Within r2SCAN meta-GGA, TaWN₂ (space group P6̄m2, no. 187) is found to have an E_f of -0.72 eV/atom.
triclinic CaSi₂O₅ was studied in r²SCAN+rVV10, where its E_f equals -3.18 eV/atom. Experiment gives CaSi2O5 (P-1) a formation enthalpy of -2483 kJ/mol (by high-temperature oxide melt calorimetry).
KAs (space group P2₁2₁2₁, no. 19) was studied in r2SCAN meta-GGA, where its E_f equals -0.60 eV/atom. Measurements on it find a formation enthalpy of -102.9 kJ/mol (298 K).
RbAu₃Ga₂ (space group Pnma, no. 62) was studied in r2SCAN meta-GGA, where its E_f equals -0.36 eV/atom.
Within r²SCAN+rVV10, A15 Nb₃Sn is found to have an E_f of -0.25 eV/atom. When NbSn0.3333 (alloy, Pm-3n) is measured, the formation enthalpy is -21.59 kJ/mol, or -0.1678 eV/atom (298 K, Knudsen effusion mass spectrometry at high temperature).
Within r2SCAN meta-GGA, Nb₂As₄O₁₅ (space group P2₁, no. 4) is found to have an E_f of -1.74 eV/atom.
Y2SiTe (space group R-3m) was studied in HSE06+D3, where its E_f equals -1.35 eV/atom.
La₃₂PN₃₁ (space group Pm3̄m, no. 221) was studied in r2SCAN meta-GGA, where its E_f equals -1.51 eV/atom.
CuZnGaSe₃ (space group C222₁, no. 20) was studied in r²SCAN+rVV10, where its E_f equals -0.65 eV/atom.
ScCu₃Al₂ (space group P3̄m1, no. 164) was studied in r2SCAN meta-GGA, where its E_f equals -0.32 eV/atom.
ordered Sr₀.₂₅Ca₀.₇₅HfO₃ (space group Pm, no. 6) was studied in r2SCAN meta-GGA, where its E_f equals -3.65 eV/atom.
Ta₃Te₄S₂ (space group C2/m, no. 12) was studied in r²SCAN+D4, where its E_f equals -0.68 eV/atom.